{"compound": "Ba4SSe3", "space_group": "R-3m", "system": "neutral Ba-site vacancy (next to 3 S and 3 Se), supercell size: 32 atoms, reference: pure elements", "method": "DFT (PBEsol)", "E_form [eV]": 7.08}
{"compound": "Rb2TlFeO4", "space_group": "I-4", "method": "PBEsol0", "remark": "not the ground state", "net spin moment [Bohr magnetons per atom]": 0.62}
{"compound": "In5Al2Sb7", "space_group": "Imm2", "system": "neutral Sb-site vacancy (site 2 of 4), supercell size: 28 atoms, reference: pure elements", "method": "DFT (r2SCAN)", "E_form [eV]": 3.33}
{"compound": "AuCu3Sn2Bi2", "space_group": "P3m1", "method": "DFT (r2SCAN)", "DOS near EF (about ±0.4 eV) [states/eV per atom]": 0.402}
{"compound": "Co2Pt2NiRh2", "space_group": "Pm", "method": "DFT (PBEsol)", "calculated electronic band gap [eV]": 0.00}
{"compound": "Sn3AsTe2", "space_group": "C2/m", "system": "(001) surface, 6.6 Å film", "method": "hybrid DFT (HSE06)", "DOS near EF (about ±0.2 eV) [states/eV per atom]": 0.309}
{"compound": "FeCoNi2", "space_group": "P-3m1", "method": "DFT (PBEsol)", "DOS near EF (about ±0.2 eV) [states/eV per atom]": 1.053, "average vF [10⁵ m/s]": 2.918, "DOS spin polarization near EF [%]": -61.24, "maximum spin magnetic moment on a single atom [μB]": 2.434}
{"compound": "CmAs", "system": "(001) film, about 12 Å thick, with Y for the outermost Cm", "method": "DFT (PBEsol)", "average nearest-neighbor distance ⟨dNN⟩ [Å]": 2.866, "thickness t measured between outermost atomic centres [Å]": 8.825, "shortest interatomic distance between a substituted site and the remainder of the film [Å]": 2.820}
{"compound": "Y4GaTeSe2", "space_group": "P2/m", "system": "neutral Te-site vacancy, 32-atom supercell", "method": "vdW-DF3-opt2", "DOS near EF (about ±0.4 eV) [states/eV per atom]": 0.438}
{"compound": "Ru2Ir2CuAl3", "space_group": "R-3m", "system": "(11-20) surface, 4.2 Å film", "method": "DFT (r2SCAN)", "DOS near EF (about ±0.2 eV) [states/eV per atom]": 1.075}
{"compound": "Ti3TaGe2Si6", "space_group": "C222", "system": "neutral Ge vacancy, 24-atom cell, from the pure elements", "method": "SCAN+rVV10", "remark": "doubtful: it includes the strain energy of another functional's geometry", "E_form [eV]": 2.29}
{"compound": "(010)-oriented Co3NiCu3 surface", "space_group": "Imm2", "system": "3.5 Å thin film", "method": "PBEsol+DMFT", "maximum dynamically screened moment of a d shell in the paramagnetic state [μB]": 1.410, "largest equal-time local magnetic moment of any d shell [μB]": 1.786, "effective mass enhancement": 4.564}
{"compound": "TlBr", "space_group": "P6_3/mmc", "lab value": "TlBr (Pm-3m): formation enthalpy -173 kJ/mol, or -0.897 eV/atom (298 K)", "method": "WC", "remark": "doubtful: it includes the strain energy of another functional's geometry", "formation energy [eV/atom]": -0.83}
{"compound": "NbMo3S4Se4", "system": "Fe substituting for Mo (next to 2 S and 4 Se) in a sheet, 11.1% Fe", "method": "DFT (r2SCAN)", "DOS near EF (about ±0.4 eV) [states/eV per atom]": 0.198}
{"compound": "MgZn3O4", "space_group": "Cmcm", "method": "rigid-ion Morse (force field)", "mean atomic volume [Å³ per atom]": 12.3}
{"compound": "TiNb2Cu", "space_group": "P4mm", "system": "neutral H interstitial, 32-atom supercell", "method": "hybrid DFT (HSE06)", "DOS near EF (about ±0.4 eV) [states/eV per atom]": 0.734}
{"compound": "Ag4AlGa", "space_group": "Pmc2_1", "method": "DFT (PBEsol)", "mean atomic volume [Å³ per atom]": 16.2}
{"compound": "Ti3NbS8", "space_group": "P-3m1", "method": "optPBE-vdW", "mean atomic volume [Å³ per atom]": 19.9}
{"compound": "V3SnO8", "space_group": "P2", "system": "neutral O vacancy (site 3 of 4), 24-atom cell, from the pure elements", "method": "DFT (PBEsol)", "E_form [eV]": 4.45}
{"compound": "(101)-oriented Mg4ZrAg5 surface", "space_group": "P4/mmm", "system": "12.4 Å thin film", "method": "DFT (r2SCAN)", "work function Φ [eV]": 3.82}
{"compound": "GdCoB2", "space_group": "Cc", "method": "PET-OMat-S (machine-learned potential)", "elastic Debye temperature θD [K]": 366.6}
{"compound": "Cs3IrF6", "space_group": "C2/m", "system": "neutral Cs-site vacancy (9-fold site), 30-atom supercell", "method": "DFT (PBEsol)", "remark": "doubtful: differences from other cells or methods may come from unequal k-meshes, smearings or other settings", "maximum spin magnetic moment on a single atom [μB]": 0.257}
{"compound": "(010)-oriented TiWO5 surface", "space_group": "Cm", "system": "5.7 Å thin film", "method": "DFT (r2SCAN)", "CBM depth below vacuum [eV]": 5.26}
{"compound": "Rb2MgFeH6", "space_group": "P-3m1", "system": "neutral H-site vacancy, supercell size: 60 atoms, reference: pure elements", "method": "MACE-MPA-0+D3(BJ) (machine-learned potential)", "E_form [eV]": 1.36}
{"compound": "CsBeBr3", "space_group": "R3m", "system": "neutral Cu interstitial, 35-atom cell, from the pure elements", "method": "DFT (r2SCAN)", "remark": "doubtful: it includes the strain energy of another functional's geometry", "E_form [eV]": 2.73}
{"compound": "Ta4W3Mo", "space_group": "Pmmm", "method": "DFT (r2SCAN)", "a-axis length [Å]": 3.225, "lattice parameter b [Å]": 4.572, "cell length c [Å]": 9.092}
{"compound": "WMoS3Se", "system": "sheet", "method": "DFT (r2SCAN)", "remark": "doubtful", "ionisation energy [eV]": 6.06}
{"compound": "BaTa2O6", "space_group": "P4/mmm", "system": "neutral O-site vacancy (4-fold site), 36-atom supercell", "method": "AM05", "remark": "doubtful: the moment doesn't fit the electron count, so bands are partly filled on this k-mesh", "total magnetization of the cell [μB]": 1.343, "maximum spin magnetic moment on a single atom [μB]": 0.221}
{"compound": "Co6Mg3Al2Si", "space_group": "Immm", "method": "SevenNet-l3i5 (machine-learned potential)", "speed of sound (shear waves, polycrystal) [km s⁻¹]": 3.277, "elastic Debye temperature θD [K]": 475.2}
{"compound": "WFePt2", "space_group": "P4/mmm", "method": "HSEsol", "DOS near EF (about ±0.2 eV) [states/eV per atom]": 0.308, "DOS spin polarization near EF [%]": -13.14, "maximum spin magnetic moment on a single atom [μB]": 3.466}
{"compound": "ζ-Nb2O5", "lab value": "volume 11.91 Å³/atom (diffraction)", "method": "DFT (PBEsol)", "mean atomic volume [Å³ per atom]": 12.0}
{"compound": "(001)-oriented LiGaSi2O6 clinopyroxene surface", "space_group": "C2/c", "system": "9.9 Å thin film", "method": "MACE-MPA-0 (machine-learned potential)", "surface formation energy [J/m2]": 1.29}